| formula | symmetry | system | functional | magnetization M [μB per atom] | lab value |
|---|---|---|---|---|---|
| inverse Heusler Mn2RuSn | F-43m, #216 | -1.5% biaxial strain in (111), no Poisson relaxation | HISS | 2.07 | - |
| Fe5SiAs | P4/mmm, #123 | under biaxial strain of -1% in the (001) plane | PBEsol+SOC | 1.27 | - |
| Sr2Fe2OS2H2 | I4/mmm, #139 | - | r2SCAN+rVV10 | 0.89 | - |
| WCoIr | Imm2 | - | DFT (PBEsol) | 0.26 | - |
| pyrochlore Lu2V2O7 | Fd-3m | -2.4% uniaxial strain along [110] | r2SCAN+D3(BJ) | 0.18 | Lu2V2O7 (Fd-3m): net moment = 0.176 μB/atom (at 5 K, by magnetisation measurements, on a polycrystal) |
| Cu2MnSiSe2Te2 | Fmm2, #42 | - | DFT (PBEsol) | 0.62 | - |
| CsNaMoCl6 | P312, #149 | under biaxial strain of -2.4% in the (0001) plane | hybrid DFT (HSE06) | 0.22 | - |
| Fe3CoB2 | Fmm2, #42 | - | DFT (r2SCAN) | 1.40 | - |